Computed values

DFT-r2SCAN run on scandium trialuminide (ScAl₃) (space group No. 166) finished: root-mean-square Fermi velocity = 6.25 10⁵ m/s, plasma frequency along a = 4.32 eV, plasma frequency along b = 4.32 eV, plasma frequency along c = 3.77 eV
DFT-r2SCAN run on Ba2CaIrO6 (space group Fm-3m) finished: volume = 14.7 Å³/atom [measured: volume 14.63 Å³/atom (298 K, diffraction)]
DFT-r2SCAN run on Mn₂Pt₅Ga intermetallic (space group No. 65), (221) surface finished: work function = 5.04 eV
r2SCAN+rVV10 run on matlockite-type barium fluorobromide finished: formation energy = -3.48 eV/atom
a fit to the RPA's screening (on r2SCAN's bands) run on PrInO3 (space group Pnma) finished: inverse range of the screening = 1.39 Å⁻¹
DFT-r2SCAN run on Sr₂Au₃Bi intermetallic (space group No. 44) finished: volume = 27.7 Å³/atom
DFT-r2SCAN run on scandium tantalate (ScTaO₄) (space group No. 14) finished: depth of the self-trapped hole's level = 1.98 eV, hole self-trapping energy = 0.726 eV
DFT-HSE06 run on AuCdSb (space group F-43m) finished: calculated band gap = 0.00 eV
DFT-r2SCAN run on KAg₂In₃ intermetallic (space group No. 63), (311) surface finished: work function = 3.66 eV
DFT-r2SCAN run on o-Ni₄B₃, S interstitial defect (remark: with one B atom pushed out of its site) finished: volume that one added S atom takes up = 17.7 Å³
DFT-r2SCAN run on Ca3LaMn2O8 (space group Amm2) finished: formation energy = -2.93 eV/atom
r2SCAN+rVV10 run on ScInTe2 (space group R-3m) finished: elongation of the equilibrium shape = 1, flatness of the equilibrium shape = 1.56, share of the equilibrium shape on its main form of face = 41 %, mean surface energy of the equilibrium shape = 0.394 J/m², formation energy of a 5 nm particle = -0.890 eV per atom, sphericity of the equilibrium shape = 0.89
DFT-r2SCAN run on calcium vanadium oxide Ca₃V₅O₁₂ (space group No. 230) finished: magnetic moment = 0.35 μB/atom
DFT-r2SCAN run on Pr3Sn (space group Pm-3m), (211) surface finished: surface energy = 0.94 J/m2
r2SCAN+rVV10 run on copper magnesium indium sulfide CuMg₂InS₄ (space group No. 121) finished: formation energy = -1.13 eV/atom
r2SCAN+U run on BaPr2NiO5 (space group Immm) finished: volume = 15.2 Å³/atom [measured: volume 14.85 Å³/atom (diffraction)]
DFT-r2SCAN run on potassium palladium antimonide KPd₅Sb₃ (space group No. 63), (010) surface finished: surface energy = 0.76 J/m2
DFT-r2SCAN run on calcium ruthenium germanide CaRu₂Ge₂ (space group No. 139) finished: density = 7.13 g/cm³, energy above competing phases = -78 meV/atom, cohesive energy = 5.05 eV/atom, states at Fermi level = 0.38 per eV per atom
RPA, on RPBE's structures run on titanium tantalum nitride TiTaN (space group No. 129), (001) surface, sites: 1 finished: adsorption energy of H in the RPA = 0.42 eV, adsorption energy of OH in the RPA = -0.76 eV, adsorption energy of H less that of OH in the RPA = 1.18 eV
r2SCAN+rVV10 run on scandium hafnium sulfide ScHf₃S₆ (space group No. 12), (10-1) surface finished: surface energy = 0.77 J/m2
DFT-r2SCAN run on scandium tin hydride ScSnH (space group No. 63), (041) surface finished: surface energy = 0.39 J/m2
rev-vdW-DF2 run on In₂Sb₂Te₅ (space group No. 164) finished: magnetic moment = 0.00 μB/atom
the RPA on formation and cohesion (on r2SCAN's orbitals) run on Sc4In2O9 (space group P-3c1) finished: cohesive energy by the RPA = 6.02 eV per atom
DFT-r2SCAN run on lanthanum gadolinium oxide La₂GdO₃ (space group No. 164), neutral La monovacancy finished: change of the net moment by a vacancy = 0.00 μB
r2SCAN+U run on sodium strontium copper oxide NaSr₇Cu₈O₁₆ (space group No. 139) finished: bulk modulus = 116 GPa
DFT-r2SCAN run on Ti2TaPt5 (space group Ibam), (211) surface finished: surface energy = 2.16 J/m2
r2SCAN+rVV10 run on zirconium indium antimonide Zr₁₀In₃Sb₃ (space group No. 189) finished: formation energy = -0.63 eV/atom
DFT-r2SCAN run on Mn₃Co₄Al intermetallic (space group No. 229), (211) surface finished: surface energy = 2.67 J/m2
DFT-r2SCAN run on Ti3NbAl2 (space group P-3m1), (10-11) surface finished: surface energy = 2.34 J/m2
DFT-r2SCAN run on mercury beryllium selenide HgBe₂Se₃ (space group No. 43), spin polarization neglected finished: volume = 20.6 Å³/atom
DFT-r2SCAN run on Ba₂GeS₄ (space group No. 11) finished: electronic permittivity by r2SCAN = 4.58
DFT-r2SCAN run on CeNiCu intermetallic (space group No. 12) finished: formation energy = -0.22 eV/atom